First-principles data

Crystal & Symmetry & Theory & Result & lab value \\
\hline
PbO (lead monoxide) & P2$_1$3 & r²SCAN+rVV10 & total magnetic moment per atom 0.00 μB per atom & - \\
RaTeCl6 & R-3m & LDA & TD-DFT optical penetration depth δ$_p$ at λ = 30.4 nm 89.0 nm; TD-DFT optical penetration depth δ$_p$ at λ = 58.4 nm 10.3 nm; reflectance at a wavelength of 30.4 nm from time-dependent density functional theory 0.23 %; reflectance at a wavelength of 58.4 nm from time-dependent density functional theory 12.0 %; absorption length ratio L$_{abs}$(30.4 nm)/L$_{abs}$(58.4 nm) 8.6 & - \\
Tl$_3$PbCl$_5$ & P2$_1$2$_1$2$_1$ & HSE06 & computed minimum direct energy gap 4.10 eV & - \\
ordered Hg$_{0.5}$Zn$_{0.5}$S$_2$C$_2$N$_2$ & I$\bar{4}$ & r²SCAN & electronic part of the relative permittivity at the r²SCAN level 3.38 & - \\
α-aluminium fluoride & - & r²SCAN, of the electrons alone, at long wavelengths & refractive index 1.389; Δn 0.001 & refractive index = 1.38 (at 589 nm) \\
NaCrSe$_2$ & R$\bar{3}$m & r²SCAN+rVV10, averaged at 300 K & direction-averaged hole mass 2.10 m_0 & - \\
Ga2O3 & P21 & r²SCAN & enthalpy of formation -2.06 eV atom⁻¹ & Ga2O3 (C2/m): formation enthalpy = -1080 kJ/mol (298 K) \\
Rb$_2$ZrF$_6$ (rubidium hexafluorozirconate) & P$\bar{3}$m1 & r²SCAN+rVV10 & average volume per atom 16.6 Å³ per atom & volume = 17.60 Å³/atom (diffraction) \\